Simulation summary

HfTaNbC3 (Imm2), (010)-oriented surface, thickness t = 6.7 Å
functional: GGA-PBEsol
E_vac − E_F: 3.40 eV

Mo3B2 (P4/mbm), (100)-oriented surface, thickness t = 9.0 Å
functional: GGA-PBE
E_vac − E_F: 4.39 eV

tetragonal lanthanum dicarbide, (110)-oriented surface, thickness t = 5.6 Å
functional: GGA-PBE
E_vac − E_F: 2.22 eV

MoTe2 (molybdenum ditelluride) (P21/m), 2D slab, 2-layer
functional: DFT-LDA
E_vac − E_F: 4.70 eV
experimental value: MoTe2 (1T' (monoclinic), P21/m): work function 4.5 eV (film, UPS)

D022 TaAl3 (I4/mmm), (100) surface, 11.5 Å film
functional: RPBE
E_vac − E_F: 4.01 eV
experimental value: TaAl3 (phase not stated): work function 3 eV (1500 K, approximate)

TiNbC2 (P4/mmm), (110)-oriented surface, thickness t = 8.8 Å
functional: r²SCAN
E_vac − E_F: 3.80 eV

TiTaSi4 (F222), (110)-oriented surface, thickness t = 6.2 Å
functional: r²SCAN
E_vac − E_F: 4.23 eV

fcc indium, (110)-oriented surface, thickness t = 6.8 Å
functional: BLYP
E_vac − E_F: 3.33 eV
experimental value: In (tetragonal, In type, I4/mmm): work function 4.08 eV

TiSi (titanium monosilicide), (010) thin film, roughly 8 angstroms thick
functional: r²SCAN
E_vac − E_F: 3.56 eV

beta-tin-type indium(III) antimonide (I-4m2), (100)-oriented surface, thickness t = 8.7 Å
functional: GGA-PBEsol
E_vac − E_F: 4.39 eV
experimental value: InSb (F-43m): work function 4.77 eV (300 K, photoelectric emission)

Ag, (0001) film, about 7 Å thick, with In for the outermost Ag
functional: DFT-LDA
E_vac − E_F: 3.96 eV

LaMnSi (P4/nmm), (100) surface, 8.0 Å film
functional: AM05
E_vac − E_F: 2.47 eV
experimental value: LaMnSi (P4/nmm): work function 3.2 eV

Hf2Te3S3, Te-site Se (site 3 of 3) in a sheet, in-plane ε_xx = ε_yy = +1%, 1/12 substitution
functional: GGA-PBE
E_vac − E_F: 4.81 eV

RuNiAl2 (P4/mmm), (110)-oriented surface, thickness t = 8.4 Å
functional: r²SCAN
E_vac − E_F: 4.87 eV

EuO (europium(II) oxide), (110) thin film, ca. 9 Å thick, outermost europium exchanged for gadolinium
functional: GGA-PBEsol
E_vac − E_F: 3.13 eV

TaWGe4 (Cmmm), (100)-oriented surface, thickness t = 7.1 Å
functional: GGA-PBEsol
E_vac − E_F: 4.39 eV

RuCoGeSi (P21), (100)-oriented surface, thickness t = 4.6 Å
functional: r²SCAN
remark: doubtful
E_vac − E_F: 4.50 eV

HfTiS2Se2 (P2/m), sheet, 3 layers
functional: PBE+D3(BJ)
E_vac − E_F: 5.46 eV

Ta2NbGe4Si2, (001) thin film, slab thickness of about 13 Å, indexed in the ordered cell, Ge atoms nearest the surface replaced with V
functional: r²SCAN
remark: doubtful
E_vac − E_F: 4.30 eV

NbWSi4 (C2/m), (100)-oriented surface, thickness t = 8.0 Å
functional: GGA-PBE
E_vac − E_F: 4.27 eV

GeSb2Te4 (GST124) (R-3m), (10-11)-oriented surface, thickness t = 11.0 Å
functional: PW91
E_vac − E_F: 4.28 eV

MnTe (manganese(II) telluride) (P63/mmc), (11-20)-oriented surface, thickness t = 6.2 Å
functional: HSEsol
remark: not the ground state; doubtful: this k-mesh is coarse for a metal
E_vac − E_F: 4.64 eV
experimental value: MnTe (P63mc): work function 4.2 eV (film, UPS)

lautite (CuAsS), (001)-oriented surface, thickness t = 10.7 Å
functional: r²SCAN
E_vac − E_F: 4.95 eV

ZnAl2S4 (R3m), sheet, 2 layers
functional: rVV10
remark: doubtful
E_vac − E_F: 3.09 eV